Simulation summary

According to DFT (LDA), a (110)-oriented surface of orthorhombic CrAl intermetallic (space group #74) (film thickness 8.6 Å) (remark: doubtful) has a magnetic moment per atom of 0.29 μB/atom.
As measured, MnFeB2 (alloy, Pnma) has a saturation moment per atom of 0.6816 μB (magnetometry). At the DFT (r2SCAN) level, orthorhombic manganese iron boride (MnFeB2) (space group #38) shows a magnetic moment per atom of 1.11 μB/atom.
At the HSE12s level, a thin film exposing the (10-10) face of Mg6MnGa2 intermetallic (roughly 14 angstroms thick, using the ordered phase's crystallographic axes) (remark: not the ground state) shows a magnetic moment per atom of 0.48 μB/atom.
According to DFT (PBEsol), a thin film exposing the (101) face of NbRh intermetallic (thickness of about 11 Å, with substitution of the outermost Nb by V) has a magnetic moment per atom of 0.28 μB/atom.
According to vdW-DF-cx, a (001) film of CrP4 (about 11 Å thick, with As for the outermost P) has a magnetic moment per atom of 0.15 μB/atom.
According to rSCAN, tetragonal Fe7Co intermetallic (space group #123) has a magnetic moment per atom of 2.51 μB/atom.
According to DFT (LDA), VNi5As (space group P4/mmm) has a magnetic moment per atom of 0.05 μB/atom.
According to optB88-vdW, a thin film exposing the (010) face of magnesium lanthanum iridium oxide (MgLa2IrO6) (thickness of about 8 Å, with substitution of the outermost O by Se) has a magnetic moment per atom of 0.03 μB/atom.
At the DFT (PBEsol) level, tetragonal rhodium nickel germanide (Rh4Ni3Ge) (space group #139) shows a magnetic moment per atom of 0.16 μB/atom.
According to HSE12s, tetragonal hafnium zirconium vanadium nitride (HfZr3VN5) (space group #107) (remark: not the ground state) has a magnetic moment per atom of 0.25 μB/atom.
At the r2SCAN+rVV10 level, a (110)-oriented surface of cubic titanium ruthenium iron germanide (TiRuFeGe) (space group #216) (film thickness 6.2 Å) (remark: doubtful) shows a magnetic moment per atom of 0.39 μB/atom.
According to DFT (PBEsol), the (11-20) surface of EuAl2Ge2 (space group P-3m1) (4.2 Å film) has a magnetic moment per atom of 1.40 μB/atom.
At the hybrid DFT (HSE06) level, a (111)-oriented surface of cubic rubidium manganese iodide (Rb2MnI6) (space group #225) (film thickness 6.4 Å) shows a magnetic moment per atom of 0.33 μB/atom.
At the hybrid DFT (HSE06) level, the (010) surface of La2Mn2CGe2 (space group C2/m) (8.2 Å film) shows a magnetic moment per atom of 1.05 μB/atom.
According to DFT (PBEsol), triclinic CrBaP2O7 (space group #2) has a magnetic moment per atom of 0.36 μB/atom.
According to vdW-DF-cx, Ca5Ir3S9O3 (space group P-62m) has a magnetic moment per atom of 0.00 μB/atom.
At the DFT (r2SCAN) level, a (11-20)-oriented surface of trigonal NiPt intermetallic (space group #156) (film thickness 5.3 Å) shows a magnetic moment per atom of 0.67 μB/atom.
According to DFT (r2SCAN), orthorhombic LaY2Mn4Sn4 intermetallic (space group #71) has a magnetic moment per atom of 1.44 μB/atom.
At the DFT (r2SCAN) level, a (11-20)-oriented surface of rhombohedral ruthenium thallium fluoride (RuTlF6) (space group #166) (film thickness 15.5 Å) shows a magnetic moment per atom of 0.38 μB/atom.
According to DFT (r2SCAN), the (100) surface of CoNi2Zn (space group I4/mmm) (7.1 Å film) has a magnetic moment per atom of 0.67 μB/atom.
At the DFT (r2SCAN) level, monoclinic Bi3Fe2SbF16 (space group #8) shows a magnetic moment per atom of 0.36 μB/atom.
At the DFT (LDA) level, tetragonal Pd5Ni intermetallic (space group #123) shows a magnetic moment per atom of 0.32 μB/atom.
According to DFT (r2SCAN), the (100) surface of VPt7 (space group I4/mmm) (3.9 Å film) has a magnetic moment per atom of 0.06 μB/atom.
At the DFT (LDA) level, the (110) surface of Mn2FeGa (space group Fm-3m) (8.2 Å film) shows a magnetic moment per atom of 1.98 μB/atom.
According to hybrid DFT (HSE06), a (110)-oriented surface of cubic cesium lithium iron chloride (Cs2LiFeCl6) (space group #225) (film thickness 7.1 Å) (remark: not the ground state) has a magnetic moment per atom of 0.50 μB/atom.
At the WC level, cubic barium zirconium manganese oxide (Ba2ZrMnO6) (space group #225) (remark: not the ground state) shows a magnetic moment per atom of 0.30 μB/atom.
At the DFT (PBEsol) level, the (001) surface of MgFe4Sn6 (space group I-42m) (9.5 Å film) shows a magnetic moment per atom of 0.69 μB/atom.
At the DFT (r2SCAN) level, RhNi3 (space group Pmmn) shows a magnetic moment per atom of 0.87 μB/atom.
Experiment gives SnNiRh2 (Fm-3m) a saturation moment per atom of 0.15 μB (L2_1 Heusler, 4.2 K, in 66 kOe field). At the optPBE-vdW level, L21 SnNiRh2 shows a magnetic moment per atom of 0.24 μB/atom.
According to hybrid DFT (HSE06), the (0001) surface of MnPt3Sb8 (space group R-3) (7.4 Å film) (remark: not the ground state) has a magnetic moment per atom of 0.21 μB/atom.
According to r2SCAN+rVV10, rhombohedral silver chromium telluride (AgCrTe2) (space group #166) has a magnetic moment per atom of 0.75 μB/atom.
According to DFT (LDA), a (10-10)-oriented surface of hexagonal PdNi5 intermetallic (space group #189) (film thickness 3.8 Å) has a magnetic moment per atom of 0.66 μB/atom.